Calculated properties

TlLiSSe (#24) | PBE0+SOC | computed maximum bandgap in the neighbourhood of the Fermi energy: 2.485 eV | computed electronic gap between occupied and empty levels: 2.485 eV
Bi7SbO4S8 (#107) | rev-vdW-DF2 | mean atomic volume: 21.8 Å^3/atom
GaIn2As2Sb (#164), Si substitutional on Ga, substitution level 1/4 | r2SCAN+rVV10 | density of states within about 0.4 eV of the Fermi energy: 0.427 states/eV per atom
CoMoNb2 (#225), Cr substitutional on Nb, substitution level 1/16 | GGA-PBEsol | substitutional energy: 0.87 eV
(100) In2STe2 surface (#44), t_film = 6.5 Å | HSE | computed electronic band gap: 2.32 eV
Zn9Mg2Ca (#12) | GGA-PBEsol | density of states within about 0.4 eV of the Fermi energy: 0.280 states/eV per atom
(100) Ga4Ti2La surface (#139), t_film = 13.7 Å | HSE | density of states within about 0.2 eV of the Fermi energy: 0.728 states/eV per atom
(10-10) PtPdSb2 surface (#164), t_film = 7.1 Å | r²SCAN | computed electronic band gap: 0.00 eV
V3Si2 (P4/mbm), (100) surface, 6.3 Å film | r²SCAN | average nearest-neighbor distance: 2.422 Å | height difference between the highest and lowest nuclei in the film: 5.087 Å | minimum atomic pair distance r_min: 2.402 Å
Sn3Ga3Au4 (#156) | r²SCAN | formation energy: -0.16 eV per atom
CoNiW2P4 (P-3m1), (10-10) surface, 8.6 Å film | PET-OMat-S (machine-learned potential) | surface energy: 1.64 J m⁻²
AgZn2AlSe4 (I-42m), (100) surface, 8.6 Å film | vdW-DF-cx (remark: doubtful: it includes the strain energy of another functional's geometry) | surface energy: 0.82 J m⁻²
Ag2Ga2S3Te (C2), As substituting for S (site 1 of 2), 1 in 12 | DD-r2SCANH | computed electronic gap between occupied and empty levels: 0.000 eV | maximum local spin moment: 0.246 μB
MgZn7O8 (R3m), neutral O vacancy (site 4 of 8), 48-atom cell | HSE | avg. 1NN radial relaxation around the defect (+ outward, − inward): -0.163 Å | largest host-atom relaxation distance: 0.231 Å
In2Ir2Sr (#139) | DFT-LDA | density of states within about 0.2 eV of the Fermi energy: 0.454 states/eV per atom
InZn2AuLa (#119), Pb substitutional on In, substitution level 1/5 | r2SCAN+rVV10+SOC (remark: doubtful: it includes the strain energy of another functional's geometry) | substitutional energy: 0.30 eV
YRh2Zn4 (P42/mnm) | r²SCAN | formation energy: -0.51 eV per atom
Mo3RbS3 (#176), Mn substitutional on Mo, 8.33% Mn doping | r²SCAN | lattice parameter a: 9.056 Å | lattice constant c: 4.423 Å | ⟨dNN⟩ (dopant site, 10-fold coordination): 2.587 Å | atomic volume change ΔΩ/Ω0: -0.446 %
Ga4Ru5Mn (#123) | WC (remark: doubtful: it includes the strain energy of another functional's geometry) | formation energy: -0.23 eV per atom
In5Ga3P8 (Cm) | r²SCAN | lattice parameter a: 13.41 Å | b-axis length: 4.048 Å | lattice constant c: 14.12 Å
InSeO3F (#2) | r²SCAN (remark: doubtful: it includes the strain energy of another functional's geometry) | formation energy: -1.59 eV per atom
Ti2IrGe2 (P4/mnc) | GGA-PBEsol | density of states within about 0.4 eV of the Fermi energy: 0.651 states/eV per atom | Voigt–Reuss–Hill shear modulus: 93.13 GPa | aggregate Young's modulus Y (VRH): 237.4 GPa | C11: 311.9 GPa | C12: 126.5 GPa | C13: 126.5 GPa
IrAgCs2Cl6 (#225), neutral interstitial Cu, 30-atom supercell, elemental reference states | HSE (remark: doubtful: it includes the strain energy of another functional's geometry) | ΔEf: 2.17 eV
AlNiEr (#189) | GGA-PBEsol | density of states within about 0.2 eV of the Fermi energy: 1.980 states/eV per atom | spin polarization near EF: -67.00 % | maximum local spin moment: 2.585 μB
Au2RhNb2 (#71) | r2SCAN+SOC (remark: doubtful: it includes the strain energy of another functional's geometry) | formation energy: -0.29 eV per atom
(110) Co2RhRb2S4 surface (#69), t_film = 9.8 Å | r2SCAN+rVV10 (remark: doubtful: it includes the strain energy of another functional's geometry) | surface energy: 0.93 J m⁻²
(10-10) CuNi2Co2 surface (#164), t_film = 8.5 Å | GGA-PBEsol | E_vac − EF: 4.54 eV
Cd5STe2Se2 (#12) | r²SCAN | formation energy: -0.53 eV per atom
copper zinc silicon sulfide (#42) | r²SCAN | mean atomic volume: 17.9 Å^3/atom; vs experiment: Cu2ZnSiS4 (Pmn21): volume 18.26 Å³/atom (296 K, diffraction)
VZnHgGa (Pmmm) | DFT-LDA | mean atomic volume: 14.8 Å^3/atom
Al3Ga4Sb7 (#146), Zn substitutional on Ga (site 2 of 2), substitution level 1/8 | SOGGA | substitutional energy: 0.55 eV
TiSn2O4 (#135), As substitutional on Ti, substitution level 1/4 | HSE | computed electronic gap between occupied and empty levels: 0.000 eV